We ran r2SCAN meta-GGA on GdNiBi in F-43m and found that its Voigt-Reuss-Hill Poisson ratio ν_VRH is 0.244, its aggregate compressional wave velocity VP is 3.833 km s⁻¹, its transverse sound velocity vt of the polycrystalline aggregate is 2.230 km s⁻¹ and its ΘD (elastic) is 259.6 K.
We ran PBE+U on monoclinic lithium titanium iron oxide Li₄Ti₅Fe₃O₁₆ in Cm, monoclinic and found that its largest on-site spin moment is 4.270 μB.
When La2CoSnO6 in P4/mmm (at 9 GPa) is calculated with vdW-DF-C09 (remark: doubtful: the k-mesh, or the interpolation on it, may be too coarse), the DOS within ~0.2 eV of EF is 0.169 states/eV per atom and the near-EF spin polarization is -20.92 %.
We ran DFT (PBEsol) on Cd2SeTe in R-3m and found that its DOS within ~0.2 eV of EF is 0.317 states/eV per atom and its average band velocity magnitude at EF is 4.777 10⁵ m/s.
We ran r2SCAN meta-GGA on orthorhombic Cr₄Sb₂O₉ in Pbam, orthorhombic and found that its largest on-site spin moment is 2.970 μB.
When a two-dimensional structure of manganese gallium aluminum sulfide MnGaAlS₄ is calculated with DFT (PBE), the DOS within ~0.2 eV of EF is 0.247 states/eV per atom, the near-EF spin polarization is 20.98 % and the largest on-site spin moment is 3.970 μB.
When trigonal gold lead tin sulfide Au₂PbSnS₅ in P3m1, trigonal is calculated with DFT-LDA, the E_form is -0.24 eV atom⁻¹.
When tetragonal lithium iron phosphate in I4̄, tetragonal is calculated with HSE06 hybrid DFT, the magnetic moment is 0.57 μ_B/atom. Experiment gives LiFePO4 (orthorhombic olivine, Pnma) a saturation moment per atom of 0.6286 μB (single crystal, in a saturating field, 5 K, pulsed-field magnetization).
We ran PET-MAD-S 1.6 (machine-learned potential) on trigonal tungsten tin selenide WSnSe₄ in P3m1, trigonal (remark: doubtful: it includes the strain energy of another functional's geometry) and found that its E_form is -0.29 eV atom⁻¹.
When Al6P5As in P-4m2 (at 1 GPa) is calculated with PBE0@PBE, the calculated VBM–CBM gap is 2.73 eV.
We ran DFT (PBEsol) on hexagonal barium strontium niobium oxide Ba₃SrNb₂O₉ in P6₃/mmc, hexagonal (remark: doubtful) and found that its conduction-band effective mass is 1.56 m0.
We ran DFT (PBEsol) on tetragonal intermetallic Ti₂Ta₂NbCo₅ in P4/mmm, tetragonal (+3% biaxial strain in (110), no Poisson relaxation) (remark: doubtful) and found that its strain energy is 30.78 meV/atom.
When BaMnPbBi in Imm2 (+3.6% uniaxial strain along [001]) is calculated with PET-OMat-S (machine-learned potential) (remark: doubtful: it relaxed to a cell whose proportions differ from the given one's by over 8%), the strain energy is 1.923 meV/atom and the σ_uniaxial (tensile > 0) is 0.588 GPa.
We ran DFT (PBEsol) on tetragonal AlPbS₂F in P4/mmm, tetragonal and found that its volume per atom is 17.2 Å³ per atom.
We ran vdW-DF-C09 on tetragonal intermetallic MgCu₂ in I4/mmm, tetragonal and found that its E_form is -0.02 eV atom⁻¹. In experiments on MgCu2 (C15, Fd-3m), the formation enthalpy is -35 kJ/mol.
We ran PET-MAD-S 1.6 (machine-learned potential) on tetragonal ordered Cd₀.₅Zn₀.₅S in P4̄m2, tetragonal ((001) in-plane biaxial strain of -3%) and found that its strain energy is 8.332 meV/atom and its mean in-plane stress σ∥ (positive = tensile) is -2.079 GPa.
When HfTi3AlN3 in P-6m2 (-2% uniaxial strain along [11-20]) is calculated with rSCAN, the calculated VBM–CBM gap is 0.00 eV.
We ran r2SCAN meta-GGA on GaAl2AsSb2 in Imm2 (at 3 GPa) and found that its lowest zone-center optical phonon frequency (negative if imaginary) is 65.54 cm-1.
We ran r2SCAN meta-GGA on ZnCdAl4Se8 in C2 and found that its conduction-band effective mass is 0.21 m0.
We ran RPBE on tetragonal bismuth indium nitride Bi₂InN₃ in I4/mmm, tetragonal and found that its calculated VBM–CBM gap is 0.00 eV.
We ran PBE+D3(BJ) on PrBiTe2Cl2 in P4mm (-0.5% uniaxial strain along [110]) (remark: doubtful: the cells may be in different spin or electronic states, so their differences needn't come from the stated change) and found that its strain energy is -20.12 meV/atom and its σ_uniaxial (tensile > 0) is -0.598 GPa.
We ran HSE06 hybrid DFT on trigonal TiSiC₂ in P3m1, trigonal (-2.4% axial strain in the [11̄00] direction) and found that its calculated direct gap Eg,dir is 1.586 eV.
We ran rigid-ion Morse (force field) on trigonal titanium dioxide in P3₂21, trigonal ((0001) in-plane biaxial strain of -0.75%) and found that its strain energy is 0.517 meV/atom and its mean in-plane stress σ∥ (positive = tensile) is -0.579 GPa.
We ran PET-MAD-S 1.6 (machine-learned potential) on tetragonal molybdenum germanide Mo₅Ge₃ in I4/mcm, tetragonal ((001) in-plane biaxial strain of +1.6%) and found that its volume per atom is 15.3 Å³ per atom.